Computed values

| Crystal | Symmetry | Case | Theory | Remark | Result | measured |
|---|---|---|---|---|---|---|
| Mg4GeSiO8 | P3m1, no. 156 | - | DFT (PBEsol) | - | elastic-constant Debye temperature TD 641.1 K | - |
| NaScF4 | R-3m, no. 166 | - | DFT-LDA | doubtful | mh* (harmonic average over directions) 2.389 mₑ | - |
| Ti2PbSi | Pmn21, no. 31 | on the lattice of Zr2PbSi | DFT (PBE) | - | density of states within about 0.2 eV of the Fermi energy 0.718 states/eV per atom | - |
| MnFePtNi | Pmmm | +1.5% biaxial strain in the (001) plane | DFT (PBE) | - | magnetic moment 1.80 μ_B/atom | - |
| WMo3S8 | Imm2, no. 44 | - | DFT-LDA | - | ΔHf -1.25 eV/atom | - |
| alpha-As | - | -2.4% uniaxial strain along [1-100] | SevenNet-l3i5+D3(BJ) (machine-learned potential) | - | lowest optical-branch frequency at the BZ center (negative for an imaginary mode) 169.7 cm^-1 | - |
| NiMnSb | I-4m2, no. 119 | - | SCAN | not the ground state | density of states within about 0.4 eV of the Fermi energy 0.451 states/eV per atom; largest atomic spin magnetic moment 3.980 Bohr magnetons | NiMnSb (F-43m): ordered moment 3.85 μB (for Mn, XMCD sum rules) |
| MgMnTe2 | Pmn21, no. 31 | - | PET-OMat-S+D3(BJ) (machine-learned potential) | not the ground state | ΔHf -0.43 eV/atom | - |
| FePtMn2 | F-43m | - | DFT (PBE) | doubtful: it includes the strain energy of another functional's geometry | ΔHf 0.04 eV/atom | - |
| AlGa3Bi4 | P-43m, no. 215 | - | PET-MAD-S 1.6 (machine-learned potential) | - | ΔHf -0.02 eV/atom | - |
| AgAu3O2 | R-3m, no. 166 | - | revPBE | - | mh* (harmonic average over directions) 0.449 mₑ | - |
| CaFe2S4 | I41/amd | at 6 GPa | DFT (PBE) | doubtful: the average over energy may be far from the value at the Fermi level itself, and can even change the other way | density of states within about 0.4 eV of the Fermi energy 0.535 states/eV per atom | - |
| SnSiO4 | Pmn21, no. 31 | - | DFT (PBE) | - | cell parameter a 2.987 Å; unit cell dimension b 9.188 Å; lattice constant c 4.475 Å; crystal density 5.700 g cm⁻³; mean nearest-neighbour (NN) spacing 1.875 Å; d_min(Si–first shell) 1.784 Å | - |
| Sn2GeSiO8 | Cmmm, no. 65 | +1.5% uniaxial strain along [010], other dimensions held | HSE06@PBE | - | computed lowest direct bandgap 3.151 eV | - |
| AgCrP2Se6 | C2, no. 5 | - | PBE0 | - | computed electronic band gap 2.04 eV | - |
| K2TaBiO6 | P4/mmm, no. 123 | - | PET-OMat-S (machine-learned potential) | - | Voigt–Reuss–Hill shear modulus 90.67 GPa; E_Hill 215.7 GPa | - |
| InGaSb2 | P3m1, no. 156 | - | DFT (PBEsol) | - | B0 46 GPa | - |
| BaNa2S2 | P-3m1, no. 164 | - | DFT-LDA | - | elastic stiffness coefficient c13 30.03 GPa; elastic stiffness coefficient c33 65.35 GPa; elastic stiffness coefficient c44 27.30 GPa; Poisson's ratio from the Hill-averaged bulk and shear moduli 0.268; polycrystalline longitudinal sound velocity 4.791 km/s; speed of sound (shear waves, polycrystal) 2.699 km/s | - |
| Al2PAs | R3m, no. 160 | +4.5% biaxial strain in the (0001) plane, other dimensions held | DFT (PBEsol) | - | mean nearest-neighbour (NN) spacing 2.446 Å; d_min(Al–first shell) 2.403 Å; longest Al bond length in the first coordination shell 2.515 Å | - |
| Ti2NbTaSi4 | Pmmm, no. 47 | +1.6% biaxial strain in the (010) plane | PET-OMAD-S (machine-learned potential) | - | strain energy per atom 7.518 meV/atom; ⟨σ∥⟩ (tension positive) 4.817 GPa | - |
| Ni2Cu2In3Sn | Pmm2, no. 25 | - | DFT (PBE) | - | crystal density 8.386 g cm⁻³; mean nearest-neighbour (NN) spacing 2.609 Å; cell parameter a 3.449 Å; unit cell dimension b 4.095 Å; lattice constant c 9.922 Å; average distance from the Ni site to its 9 nearest neighbors 2.686 Å | - |
| LuTiAl2O6 | P4/mmm | - | DFT (PBE) | - | cell volume per atom 9.7 Å³/atom | - |
| cubic GaN | - | - | GW (G0W0@LDA) | - | computed lowest direct bandgap 2.725 eV | band gap 3.3 eV (zincblende, low temperature) |
| Rb3Na2Br5 | I4/mmm | +3% biaxial strain in the (001) plane | RPBE | - | mh* (harmonic average over directions) 2.311 mₑ; strain energy per atom 5.650 meV/atom; ⟨σ∥⟩ (tension positive) 0.674 GPa | - |